Compound & Symmetry & System & Theory & Remark & Result & expt. \\
\hline
wolframite NiWO$_{4}$ & - & -2% isotropic strain within the (001) plane & DFT (PBEsol) & not the ground state & wavenumber of the lowest-lying optical phonon at the Brillouin zone centre (negative if imaginary) 98.87 cm-1 & - \\
D03 Fe$_{3}$Ge & - & +2% isotropic strain within the (110) plane & r2SCAN+rVV10 & - & density of states N(E) averaged over approximately E$_{F}$ ± 0.2 eV 0.754 states/eV per atom; average v$_{F}$ 3.575 10⁵ m/s; spin polarization near the Fermi level -50.96 %; largest local magnetic moment (spin contribution) 2.692 μ_B & unstrained Fe3Ge (Pm-3m): ordered moment = 2.2 μB (for Fe, by magnetisation measurements) \\
Mg$_{3}$BN$_{3}$ & P4/mmm & -2% isotropic strain within the (001) plane & PET-OMat-S (machine-learned potential) & - & strain-induced change in total energy 7.050 meV atom⁻¹; ⟨σ$_{∥}$⟩ (tension positive) -5.456 GPa & - \\
Ga4PAs2Sb & I-4 & -2% uniaxial strain along [110] & SevenNet-0 (machine-learned potential) & - & atomic volume 24.0 A^3/atom & - \\
Pd$_{5}$AlGe & P4/mmm & - & MACE-MPA-0 (machine-learned potential) & - & atomic volume 15.6 A^3/atom & - \\
In$_{2}$Ga$_{3}$P$_{2}$Bi$_{3}$ & R3m & - & PET-OMAD-S (machine-learned potential) & - & atomic volume 28.9 A^3/atom & - \\
ordered ScTiSi$_{0.75}$Ge$_{0.25}$ & I4mm & - & DFT (PBEsol) & - & density of states N(E) averaged over approximately E$_{F}$ ± 0.4 eV 0.913 states/eV per atom; highest phonon frequency at q = 0 for the cell used in the calculation 338.6 cm-1; energy relative to the composition-weighted average of ScTiSi and ScTiGe in their P4/nmm forms -0.114 meV atom⁻¹ & - \\
Cu$_{3}$SbTe$_{2}$S$_{2}$ & Cmm2 & - & r2SCAN+D4 & - & density of states N(E) averaged over approximately E$_{F}$ ± 0.4 eV 0.437 states/eV per atom; energy relative to the composition-weighted average of Cu$_{3}$SbS$_{4}$ and Cu$_{3}$SbTe$_{4}$ in their P$\bar{4}$3m forms 45.42 meV atom⁻¹ & - \\